Simulation summary

Formula & Space group & System & experiment & Functional & Remark & Result \\
\hline
NbTaTi$_2$O$_8$ & C2/m & - & - & LDA & doubtful & D(E) averaged from about 0.4 eV below to about 0.4 eV above E$_F$ 0.496 states/eV per atom \\
TiNiCd & P$\bar{6}$2m & gold atom occupying a nickel lattice site (Au$_{\mathrm{Ni}}$) (next to 3 Cd, 2 Ni and 6 Ti), x_Au = 16.7% & - & PBEsol & - & D(E) averaged from about 0.4 eV below to about 0.4 eV above E$_F$ 0.880 states/eV per atom \\
MoNbS4 & P-6m2 & - & - & r²SCAN & - & D(E) averaged from about 0.4 eV below to about 0.4 eV above E$_F$ 0.353 states/eV per atom \\
SrCaPd$_2$In & Cc & - & - & r²SCAN & - & D(E) averaged from about 0.4 eV below to about 0.4 eV above E$_F$ 0.417 states/eV per atom; Sr$_2$Pd$_2$In–Ca$_2$Pd$_2$In mixing energy (C2/c endmembers as reference) 7.608 meV/atom \\
Mo$_6$AlSi & Pm$\bar{3}$ & - & - & PBE & - & D(E) averaged from about 0.4 eV below to about 0.4 eV above E$_F$ 0.482 states/eV per atom \\
ordered Sn$_{0.375}$Si$_{0.625}$ & R3m & antimony atom occupying a tin lattice site (Sb$_{\mathrm{Sn}}$) (site 1 of 3), 8.33% Sb-doped, under +1.6% (0001) epitaxial strain & - & revPBE & - & D(E) averaged from about 0.4 eV below to about 0.4 eV above E$_F$ 0.135 states/eV per atom \\
Pt$_6$Ta$_2$Si & P$\bar{6}$ & - & - & PBEsol & - & D(E) averaged from about 0.4 eV below to about 0.4 eV above E$_F$ 0.556 states/eV per atom \\
Laves phase CsBi$_2$ & - & antimony atom occupying a bismuth lattice site (Sb$_{\mathrm{Bi}}$), 1 of 16 replaced & - & PBE & doubtful & D(E) averaged from about 0.4 eV below to about 0.4 eV above E$_F$ 0.373 states/eV per atom \\
C15 HfFe$_2$ & Fd$\bar{3}$m & neutral hafnium on the iron site (Hf$_{\mathrm{Fe}}$), supercell of 24 atoms & - & r²SCAN & - & D(E) averaged from about 0.4 eV below to about 0.4 eV above E$_F$ 0.522 states/eV per atom; DOS spin polarization near E$_F$ 2.49 %; net spin magnetization integrated over the cell 25.9 μ_B; maximum site-projected spin moment 2.405 μ_B \\
MgCu$_5$S$_6$ & Cm & aluminum atom occupying a copper lattice site (Al$_{\mathrm{Cu}}$) (site 1 of 5), x_Al = 10% & - & r²SCAN & - & D(E) averaged from about 0.4 eV below to about 0.4 eV above E$_F$ 0.675 states/eV per atom \\
Ru$_2$CoCuAl$_8$ & P4/mmm & - & - & LDA & - & D(E) averaged from about 0.4 eV below to about 0.4 eV above E$_F$ 0.391 states/eV per atom \\
Mg$_2$AgZn & Fm$\bar{3}$m & neutral magnesium on the silver site (Mg$_{\mathrm{Ag}}$), supercell of 32 atoms & - & r²SCAN & - & D(E) averaged from about 0.4 eV below to about 0.4 eV above E$_F$ 0.271 states/eV per atom \\
L10 NiPt & P4/mmm & - & Ni0.5Pt0.5 (alloy, Fm-3m): ordered moment = 0.28 μB (for Ni, magnetic diffuse neutron scattering) & r²SCAN & - & D(E) averaged from about 0.4 eV below to about 0.4 eV above E$_F$ 1.014 states/eV per atom; DOS spin polarization near E$_F$ -58.86 %; maximum site-projected spin moment 0.924 μ_B \\
MgAl$_3$B$_8$ & Pmmm & neutral magnesium on the aluminum site (Mg$_{\mathrm{Al}}$) (site 2 of 2), supercell of 48 atoms & - & PBEsol & - & D(E) averaged from about 0.4 eV below to about 0.4 eV above E$_F$ 0.091 states/eV per atom \\
GeFe$_2$O$_4$ & I4$_1$/amd & indium atom occupying a germanium lattice site (In$_{\mathrm{Ge}}$), 1 of 4 replaced & - & PBEsol & - & D(E) averaged from about 0.4 eV below to about 0.4 eV above E$_F$ 0.461 states/eV per atom; DOS spin polarization near E$_F$ -94.47 %; net spin magnetization integrated over the cell 33.01 μ_B; maximum site-projected spin moment 3.632 μ_B \\
Si$_4$Ge$_3$C & P$\bar{4}$3m & neutral carbon on the germanium site (C$_{\mathrm{Ge}}$), supercell of 32 atoms & - & optB86b-vdW & - & D(E) averaged from about 0.4 eV below to about 0.4 eV above E$_F$ 0.108 states/eV per atom \\